Simulation summary

crystal & space group & system & method & remark & result & expt. \\
\hline
trigonal Te & P3₁21 & - & GGA-PBEsol & doubtful & polycrystalline shear modulus in the Voigt-Reuss-Hill approximation 24.18 GPa; E_VRH 59.68 GPa; elastic stiffness c11 55.22 GPa; elastic stiffness c12 13.22 GPa; elastic stiffness c13 34.33 GPa; elastic stiffness c33 90.46 GPa & shear modulus = 15.4 GPa, Young's modulus = 41 GPa, C11 = 32.7 GPa (trigonal, single crystal, constant electric field), C12 = 8.45 GPa (single crystal), C13 = 25.7 GPa (single crystal), C33 = 72.2 GPa (single crystal, 295 K, sound velocity) \\
Sn5SeTe4 & R-3m & -0.5% biaxial strain in the (0001) plane & GGA-PBEsol & - & lattice strain Δd/d0 of the (0001) planes 0.526 % & - \\